DFT results

With GGA-PBEsol, we obtain for MgZn2O3 in #164 (remark: without LO-TO splitting) a highest Γ-point phonon frequency of 559 1/cm.

With r2SCAN meta-GGA, we obtain for Hf3Mo in Immm (on the lattice of Ti3Mo) an average nearest-neighbour interatomic distance of 2.662 angstrom and a ⟨dNN⟩ (Hf site, 14-fold coordination) of 2.979 angstrom.

Calculations on SrTiN2 in R-3m (on the lattice of SrHfN2) with HSE06 hybrid DFT yield a computed minimum direct band gap of 1.650 eV. When unstrained SrTiN2 (P4/nmm) is measured, the band gap is 1.63 eV (polycrystal, optical absorption edge).

With PET-MAD-S 1.6 (machine-learned potential), we obtain for ferroelectric orthorhombic hafnium dioxide (ε_[001] = -3%, uniaxial) a strain energy of 11.69 meV per atom and a tension-positive uniaxial stress of -10.83 GPa.